DFT-r2SCAN predicts that Ir4PdAuZn6 [I4/mmm] (+1% uniaxial strain along [001]) has an electronic DOS in a window of about ±0.4 eV centered on the Fermi energy of 0.433 states/eV per atom, a strain-induced change in total energy of 0.625 meV/atom and a uniaxial tensile stress (negative in compression) of 1.338 GPa.
r2SCAN-L gives Y$_2$RhGe [Amm2, No. 38] (remark: doubtful: it includes the strain energy of another functional's geometry) a formation energy from the elements of -0.89 eV/atom.
HSEsol predicts that Ag2Se [Cmcm] has a theoretical lowest direct bandgap of 1.342 eV. As measured, Ag2Se (P212121) has a band gap of 0.2 eV (polycrystal).
SevenNet-0 (machine-learned potential) gives TaNb3 [P4/nmm] a lowest Γ-point phonon frequency excluding acoustic modes (imaginary reported as negative) of 29.92 cm-1.
HISS gives BaHfBi$_2$O$_8$ [C2/m, No. 12] a theoretical lowest direct bandgap of 2.771 eV.
optB88-vdW gives SrAlPt$_2$Sn [I$\bar{4}$m2, No. 119] an electronic DOS in a window of about ±0.2 eV centered on the Fermi energy of 0.481 states/eV per atom.
DFT-PBEsol predicts that TaCrIr$_{10}$ [C2/m, No. 12] (remark: without LO-TO splitting) has an ω$_{max}$(Γ) of 232 cm-1.
DFT-r2SCAN gives GaAl$_3$BP$_5$ [R3m, No. 160] (-1% isotropic strain within the (0001) plane) a lowest Γ-point phonon frequency excluding acoustic modes (imaginary reported as negative) of 70.22 cm-1.
PET-MAD-S 1.6 (machine-learned potential) predicts that TiNbSi2 [C2/m] has a lowest Γ-point phonon frequency excluding acoustic modes (imaginary reported as negative) of -116.2 cm-1.
OFR2 predicts that CaLa$_2$Te$_3$ [P$\bar{3}$m1, No. 164] has a mean atomic volume of 32.4 Å3/atom.
TM predicts that MgBeGe$_2$As$_4$ [I$\bar{4}$, No. 82] has an electron band mass of 0.21 m₀.
DFT-r2SCAN predicts that V$_4$Pt [R$\bar{3}$m, No. 166] has an electronic DOS in a window of about ±0.2 eV centered on the Fermi energy of 0.943 states/eV per atom, a Drude plasma energy ħω_p averaged over directions of 4.225 eV, a free-carrier plasma energy in the ab plane of 4.036 eV, a ρ × λ (directional average) of 9.895 10⁻¹⁶ Ω m², a ρ$_{0λ}$ within the basal plane of 10.87 10⁻¹⁶ Ω m² and a (ρλ)_c of 8.386 10⁻¹⁶ Ω m².
DFT-PBEsol gives ScAu4 [I4/m] (+2.4% uniaxial strain along [110], other dimensions held) (remark: without LO-TO splitting) an ω$_{max}$(Γ) of 215 cm-1.
MS-B86bl predicts that Ta$_2$B [R3m, No. 160] has an electronic DOS in a window of about ±0.2 eV centered on the Fermi energy of 0.610 states/eV per atom.
DFT-HSE06 gives TaPt3 [P4/mmm] a bulk modulus B of 255 GPa.
PET-OMat-S (machine-learned potential) gives CoCu$_7$ [Fm$\bar{3}$m, No. 225] (remark: not the ground state) a bulk modulus B of 147 GPa.
MACE-MPA-0 (machine-learned potential) gives Gd$_3$HfO [P$\bar{4}$m2, No. 115] a formation energy from the elements of -1.09 eV/atom.
DFT-PBEsol predicts that YAuSi [P-62m] has a C$_{33}$ of 185.6 GPa, a C$_{44}$ of 72.80 GPa, a Voigt-Reuss-Hill Poisson ratio ν$_{VRH}$ of 0.283, a polycrystalline P-wave velocity of 4.596 km/s, a S-wave velocity of the polycrystalline material of 2.527 km/s and a Θ$_D$ (elastic) of 314.3 K.
DFT-PBEsol predicts that Be$_3$Zn$_3$S$_5$Se [P3m1, No. 156] (+2% isotropic strain within the (0001) plane) has a lowest Γ-point phonon frequency excluding acoustic modes (imaginary reported as negative) of 46.35 cm-1, a mean clamped-ion dielectric constant of 5.862, a long-wavelength refractive index n$_∞$ averaged over polarisation directions of 2.421 and a linear birefringence (e-ray index minus o-ray index) of 0.006.
MACE-MPA-0 (machine-learned potential) predicts that Y2NBi [P4/nmm] has a C$_{44}$ of 22.03 GPa and a Voigt-Reuss-Hill Poisson ratio ν$_{VRH}$ of 0.317.
PET-OMat-S (machine-learned potential) gives Ta$_5$Mo [Cmmm, No. 65] a bulk modulus B of 196 GPa.
TASK predicts that ordered In$_{0.25}$Al$_{0.75}$N [P3m1, No. 156] (+1.6% isotropic strain within the (0001) plane) has a theoretical VBM–CBM gap of 2.50 eV.
DFT-HSE06 predicts that CaSc$_2$ZrO$_6$ [R3, No. 146] (at 2.5 GPa) has a theoretical VBM–CBM gap of 6.12 eV.
MEAM (force field) gives FeCo$_4$Mn [P6/mmm, No. 191] (-1.2% axial strain in the [0001] direction) a mean atomic volume of 11.3 Å3/atom.